Formula	Space group	System	Method	Remark	Result	experimental value
MgZn2S3	P3m1	+1% biaxial strain in the (0001) plane, other dimensions held	HSE06	-	computed smallest direct gap 3.338 eV	-
tetragonal cesium cadmium oxide (Cs₂CdO₂)	I4/mmm, No. 139	fixed Rb₂CdO₂ cell	DD-RSH-CAM	-	computed smallest direct gap 4.594 eV	-
trigonal BaLuO₆I	P312, No. 149	-	DD-r2SCANH+SOC	-	computed smallest direct gap 5.983 eV	-
CdAl2S4	I-4	on the lattice of CdAl2Se4	WC	-	computed smallest direct gap 2.240 eV	unstrained CdAl2S4 (I-4): band gap = 3.82 eV (single crystal, 295 K, transmittance and reflectance)
cubic perovskite CsHgF₃	-	under biaxial strain of -3.6% in the (111) plane	GW (G0W0 from PBE)	-	computed smallest direct gap 4.796 eV	-
cubic AlAsO₄	F4̄3m, No. 216	-	GW (G0W0 from HSE06)	-	computed smallest direct gap 8.688 eV	-
tetragonal ordered Hf₀.₅Zr₀.₅O₂	I4̄m2, No. 119	-	HSE06	-	computed smallest direct gap 5.737 eV	-
BaCaAg2As2	P-3m1	-	r2SCAN+SOC	-	computed smallest direct gap 0.218 eV	-
cubic BAsO₄	F4̄3m, No. 216	fixed BNbO₄ cell	WC	-	computed smallest direct gap 0.894 eV	-
rhombohedral potassium silver phosphide (K₃Ag₃P₂)	R3̄m, No. 166	fixed K₃Ag₃As₂ cell	PBEsol	-	computed smallest direct gap 1.159 eV	-
tetragonal Ga₂AlP₂As	I4̄m2, No. 119	P = 3 GPa	r²SCAN	-	computed smallest direct gap 1.868 eV	-
rhombohedral ordered Cd₀.₅Mg₀.₅S	R3m, No. 160	-	PBEsol	-	computed smallest direct gap 1.679 eV	-
orthorhombic manganese tin selenide (Mn₂SnSe₄)	Cmmm, No. 65	fixed Mn₂SnS₄ cell	HSE06	doubtful	computed smallest direct gap 1.008 eV	-
CaZn7O8	P3m1	-	evGW0@r2SCAN	-	computed smallest direct gap 3.019 eV	-
rhombohedral magnesium beryllium zinc sulfide (Mg₂BeZnS₄)	R3m, No. 160	-	HSE06	-	computed smallest direct gap 4.066 eV	-
Cu3Al3SeS5	P31m	-	HSE06	-	computed smallest direct gap 0.622 eV	-
Ag2CaSnCl6	R3	-	HSE06	-	computed smallest direct gap 4.538 eV; shear modulus (Hill average) 6.95 GPa; Young's modulus (Hill average) 19.26 GPa; elastic constant C11 38.56 GPa; elastic constant C12 23.95 GPa; elastic constant C13 23.67 GPa	-
GaAl3N4	R3m	-	GW (G0W0 from HSE06)	-	computed smallest direct gap 5.082 eV	Al0.75Ga0.25N (alloy, wurtzite, P63mc): band gap = 5.25 eV (film, 300 K, deep-UV photoluminescence)
tetragonal SiS₂	P4₂/nmc, No. 137	-	DD-PBE0	-	computed smallest direct gap 3.275 eV	-
tetragonal barium selenide (BaSe₃)	P4̄2₁m, No. 113	P = 1.5 GPa	mTASK	-	computed smallest direct gap 2.012 eV	BaSe3 (P-421m) at ambient pressure: smallest direct gap = 1.7 eV (powder, optical absorption edge)
tetragonal AgAl₃As₂Te₂	P4̄m2, No. 115	under biaxial strain of +0.8% in the (100) plane	DD-RSH-CAM	-	computed smallest direct gap 1.786 eV	-
rhombohedral BSe	R3̄m, No. 166	under biaxial strain of +1% in the (0001) plane	r2SCAN+D3(BJ)	-	computed smallest direct gap 3.110 eV	-
monoclinic ZrTi₂SSe₅	Cm, No. 8	-	HSE06	doubtful	computed smallest direct gap 0.673 eV	-
monoclinic ordered Sn₀.₄Ge₀.₆S₀.₄Te₀.₆	Cm, No. 8	-	HSE06	-	computed smallest direct gap 0.610 eV	-
monoclinic Li₃BrICl	Cc, No. 9	+1.5% (100) biaxial strain, out-of-plane dimension fixed	r²SCAN	-	computed smallest direct gap 4.989 eV	-
rhombohedral TlSbF₆	R3̄m, No. 166	[11̄00], [112̄0] shear strain component = +3%	HSE06	-	computed smallest direct gap 5.780 eV	-
zinc oxide (ZnO)	-	[11̄00], [112̄0] shear strain component = +3.6%	r²SCAN	-	computed smallest direct gap 1.182 eV	unstrained ZnO (P63mc): band gap = 3.44 eV
zincblende BeTe	-	-	DD-r2SCANH	-	computed smallest direct gap 4.814 eV	smallest direct gap = 4.1 eV (zinc blende, 300 K, optical reflection)
wurtzite GaSb	P6₃mc, No. 186	-	HSE06	-	computed smallest direct gap 0.750 eV	GaSb (P63mc): band gap = 0.84 eV (nanostructure, monochromated valence EELS onset)
rhombohedral strontium titanium fluoride (SrTiF₆)	R3̄m, No. 166	under biaxial strain of -1.5% in the (0001) plane	GLLB-SC	-	computed smallest direct gap 7.500 eV	-
wurtzite ZnS	P6₃mc, No. 186	P = 6 GPa	HSE06	-	computed smallest direct gap 3.627 eV	ZnS (2H, P63mc) at ambient pressure: band gap = 3.91 eV (2 K, gap at Gamma)
vacancy-ordered double perovskite Rb2PtCl6	Fm-3m	-	DD-r2SCANH	-	computed smallest direct gap 4.926 eV	-